First-principles data

compound	symmetry	case	theory	remark	result	experiment
MoWN2	P-6m2	+1.6% biaxial strain in the (10-10) plane	PET-MAD-S 1.6 (machine-learned potential)	-	volume 10.3 Å^3/atom	-
rhombohedral In6PAs4Sb	R3	+1% strain applied along the [1-100] axis	MACE-MPA-0 (machine-learned potential)	-	energy relative to the unstrained structure 0.503 meV per atom; applied uniaxial stress (σ > 0 for tension) 0.535 GPa	-
trigonal HgTe	P3_221	-	PET-OMat-S (machine-learned potential)	-	stiffness matrix element C44 11.62 GPa; VRH Poisson's ratio 0.210; polycrystalline longitudinal sound velocity 1.674 km s⁻¹; isotropic aggregate V_S 1.014 km s⁻¹; elastic Debye temperature θ_D 103.2 K	HgTe (F-43m): Poisson's ratio = 0.344 (isotropic average of measured elastic constants), longitudinal speed of sound = 2.76 km/s (298 K), Debye temperature = 141.5 K
GeSb2Te4	-	sheet, +4% uniaxial strain along a shortest lattice vector, other dimensions held	HSE06	doubtful: the step to a band edge, which was taken from another method's bands, may not hold here	calculated minimum direct band gap 0.519 eV	-
trigonal Cd3S2Se	P3m1	-	PBE0@PBE	-	calculated minimum direct band gap 2.402 eV	-
orthorhombic ordered Cd0.5Zn0.5P2	F222	keeping the CdZnAs4 lattice	PBE	-	G_VRH 19.45 GPa; VRH-averaged elastic modulus E 45.18 GPa; VRH Poisson's ratio 0.162; polycrystalline longitudinal sound velocity 3.730 km s⁻¹; isotropic aggregate V_S 2.369 km s⁻¹	-
monoclinic BaB2S4	Cc	ε_biax = +1.2% in the (100) plane	PBEsol	-	unit cell dimension a 6.551 angstrom; b 15.79 angstrom; c-axis lattice parameter 6.071 angstrom; volumetric mass density 3.251 g/cc; mean nearest-neighbour distance 2.034 angstrom; shortest center-to-vertex distance in the Ba coordination polyhedron 3.200 angstrom	BaB2S4 (Cc): a = 6.646, b = 15.7, c = 6.031 Å (diffraction structure determination, on the paper's own axes)
Mn3Te4	R-3m	on the lattice of Pt3Te4	r2SCAN+rVV10	-	net magnetization 1.15 μB/atom	-
FeCo2Ni	P4mm	on the lattice of FeCo2Pd	PBE	-	mean nearest-neighbour distance 2.547 angstrom; average nearest-neighbor distance at the 12-coordinate Ni site 2.611 angstrom	-
monoclinic ordered W0.8Mo0.2	C2/m	ε_biax = +1.6% in the (100) plane	PBEsol	-	calculated band gap 0.00 eV	-
rhombohedral Li3Fe3PdO8	R-3m	-	PET-OMat-S (machine-learned potential)	-	G_VRH 50.65 GPa; VRH-averaged elastic modulus E 130.1 GPa; stiffness matrix element C11 253.9 GPa; stiffness matrix element C12 76.68 GPa; stiffness matrix element C13 37.75 GPa; stiffness matrix element C33 140.8 GPa	-
trigonal ordered GaP0.5As0.5	P3m1	-	LDA	-	volumetric mass density 4.894 g/cc; mean nearest-neighbour distance 2.363 angstrom; unit cell dimension a 3.876 angstrom; c-axis lattice parameter 6.397 angstrom; average nearest-neighbor distance at the 4-coordinate Ga site 2.383 angstrom	-
monoclinic LiYO2	-	ε_biax = -2.4% in the (001) plane	PBE	-	energy relative to the unstrained structure 7.901 meV per atom; direction-averaged in-plane stress σ_ip (positive for tension) -3.752 GPa	-
cubic MgCdIn4O8	F-43m	-	MACE-MPA-0 (machine-learned potential)	-	G_VRH 50.33 GPa; VRH-averaged elastic modulus E 133.1 GPa; stiffness matrix element C11 171.5 GPa; stiffness matrix element C12 101.9 GPa; stiffness matrix element C44 64.44 GPa; VRH Poisson's ratio 0.323	-
Ba4Hf2ZrTiO12	I4mm	-	PBE	-	unit cell dimension a 8.336 angstrom; c-axis lattice parameter 8.351 angstrom; volumetric mass density 7.081 g/cc; mean nearest-neighbour distance 2.221 angstrom; shortest center-to-vertex distance in the Ti coordination polyhedron 1.924 angstrom; distance from titanium to the furthest atom in its first coordination sphere 2.124 angstrom	-
TiNb3N2	Imm2	-	AM05	-	ΔE_f -1.16 eV atom⁻¹	-
rhombohedral ZrSnGeSi3N8	R3m	[0001] axis strained by +2.4%, remaining dimensions unchanged	r2SCAN	-	calculated band gap 1.14 eV	-
Ti2N2O	Cmc21	-	PBE	-	volume 16.7 Å^3/atom	-
WZ AlAs	-	-	HSE06@PBE	-	calculated minimum direct band gap 2.487 eV	AlAs (zincblende, F-43m): smallest direct gap = 3.02 eV (300 K)
Ge3Si3N8	Pm	+2% biaxial strain in the (010) plane	PBE+D3	-	calculated band gap 3.06 eV	-
fluorite-type CoSi2	-	ε_biax = +1% in the (001) plane	revPBE	-	calculated band gap 0.00 eV	-
rhombohedral BaSnPCl	R3m	-	revTPSS	-	harmonic mean of the directional hole effective masses 0.854 mₑ	-
cubic In3Au	Fm-3m	keeping the In3Ga lattice	MS2	doubtful	average band velocity magnitude at E_F 11.13 10⁵ m/s	-
rhombohedral Ca2HfZrS6	R3	at p = 8 GPa	PBE	-	unit cell dimension a 6.590 angstrom; c-axis lattice parameter 17.32 angstrom; volumetric mass density 4.147 g/cc; mean nearest-neighbour distance 2.536 angstrom; shortest center-to-vertex distance in the Ca coordination polyhedron 2.628 angstrom; distance from calcium to the furthest atom in its first coordination sphere 2.795 angstrom	-